According to DFT-LDA, Al7PAs6 (R3) has a calculated band gap of 1.40 eV.
At the mBJ level, K5SnAs3 (P21/c) (+1% (001) biaxial strain, out-of-plane dimension fixed) shows a calculated band gap of 1.77 eV.
According to DFT (PBEsol), TiBiFe2O6 (R3) (-2% biaxial strain in the (0001) plane) has a calculated band gap of 0.00 eV.
According to DFT (PBEsol), Cs2AgInBr3Cl3 (Fmm2) has a calculated band gap of 0.31 eV.
According to HSE06 hybrid DFT, Ge2SbScTe5 (P3m1) (uniaxial [1-100] strain of -1%) has a calculated band gap of 0.62 eV.
According to HSE06@PBE, ordered Ge0.75Si0.25O2 (P2/m) (+2.4% (010) biaxial strain, out-of-plane dimension fixed) has a calculated band gap of 3.47 eV.
According to DFT (PBE), K2As2SnS6 (P-3) has a calculated band gap of 1.29 eV. Measurements on it find a band gap of 1.89 eV (powder, diffuse reflectance).
According to HSE06 hybrid DFT, GeSb2S2Te2 (Imm2) has a calculated band gap of 0.00 eV.
According to HSE06@PBE, ordered GeS0.25Se0.5Te0.25 (Pm) (+1% (001) biaxial strain) has a calculated band gap of 1.23 eV.
According to HSE06@PBE, SnTeO4 (Cmmm) has a calculated band gap of 1.38 eV.
At the HSEsol level, tetragonal Zn3P2 shows a calculated band gap of 1.12 eV. As measured, it has a band gap of 1.5 eV (tetragonal, direct).
According to HSE03, ScIn2AlO6 (R3) has a calculated band gap of 3.85 eV.